Ni2PdSn [Cmcm] by DFT-r2SCAN -> average volume per atom 13.7 A^3/atom
orthorhombic LaScO₃ by r2SCAN+D3(BJ)-ATM -> frequency of the lowest Γ-point optical mode (negative values denote imaginary frequencies) 92.55 cm-1, average high-frequency dielectric constant 4.634, directionally averaged long-wavelength refractive index 2.153 [experiment: LaScO3 (Pnma): refractive index 2.15 (film, ellipsometry at 400 nm)]
Mo1 Nb1 Ti1 Zn1 [P4mm, no. 99], -1% [001] uniaxial strain by PET-OMat-S (machine-learned potential) -> E_strain 0.610 meV atom⁻¹, stress along the uniaxial loading direction (positive for tension) -1.168 GPa
Cl6 Hg1 K1 Na1 Pb1 [R3, no. 146] by DFT (LDA) -> average electron effective mass 0.67 m_e